Simulation summary

NaGaO2 (space group I-42d), Mg substituting for Na, 1 in 8 by PBEsol -> optical reflectance for 589 nm light 3.720 %, refractive index at a wavelength of 589 nm 1.476, optical extinction coefficient at a wavelength of 589 nm 0.035, refractive index at a wavelength of 193 nm 1.825, optical extinction coefficient at a wavelength of 193 nm 0.327
chromium antimony trisulfide(001) slab (space group Pnma), slab thickness = 12.5 Å by mBEEF -> total magnetic moment per atom 0.60 μB/atom
Al4NPAs2 (space group Pmm2), neutral As-on-Al antisite (next to 1 N), vs. pure elements, 32 atoms/cell by HSE06 (remark: doubtful: it includes the strain energy of another functional's geometry) -> formation enthalpy 2.66 eV
Ir3Se2Te4 (space group C2/m) by LAK -> electronic density of states near the Fermi level (within about 0.4 eV) 0.178 states/eV per atom
Hf2TiGe2 (space group P4/mbm) by SevenNet-l3i5 (machine-learned potential) -> enthalpy of formation -0.71 eV atom⁻¹
intermetallic Sr2Pd6Cu3Ag (space group P-6m2) by PBEsol -> electronic density of states near the Fermi level (within about 0.4 eV) 0.489 states/eV per atom, mixing enthalpy with respect to P6/mmm SrPd3Cu2 and P6/mmm SrPd3Ag2 11.03 meV atom⁻¹
Pt2Pd8Sn (space group C2/m) by PBEsol -> volume 15.0 Å3/atom
intermetallic Ba3Ir4In4 (space group I-42m) by r²SCAN -> lattice parameter along the a axis 8.290 angstrom, c lattice constant 8.290 angstrom
ordered CdS0.25Se0.5Te0.25 (space group R3m), neutral F interstitial, vs. pure elements, 48 atoms/cell by r²SCAN+D3(BJ) -> formation enthalpy -2.19 eV
YPo (space group Fm-3m) by r²SCAN+SOC -> calculated E_gap 0.00 eV
LiGaS2 (space group I-42d) by WC -> calculated E_gap 2.98 eV; vs observed: LiGaS2 (Pna21): optical gap 4.02 eV (at 80 K, from a Tauc plot of absorption, on a single crystal)
ordered Sr0.5Ca0.5Te2(100) slab (space group P4/nbm), slab thickness = 13.7 Å by HSE06 -> calculated E_gap 1.45 eV
tantalum vanadium oxide (TaVO5) (space group Pnma), Pd dopant on a vanadium site, substitution level 1/4 by MS-B86bl (remark: doubtful: the moment doesn't fit the electron count, so bands are partly filled on this k-mesh) -> total magnetic moment per cell 1.502 Bohr magnetons, maximum local spin moment 0.524 Bohr magnetons
Ca3LaTi4O12 (space group Pm), F substituting for O (site 4 of 8), 1 in 24 by N12 -> electronic density of states near the Fermi level (within about 0.4 eV) 0.304 states/eV per atom
nickel hydride (Ni2H) (space group P-3m1) by PBEsol+DMFT -> calculated E_gap 0.00 eV
V2MoSi (space group P42/mmc), neutral Si vacancy, 32-atom cell by r²SCAN+D3(BJ)-ATM (remark: doubtful: the average over energy may be far from the value at the Fermi level itself, and can even change the other way) -> electronic density of states near the Fermi level (within about 0.4 eV) 0.876 states/eV per atom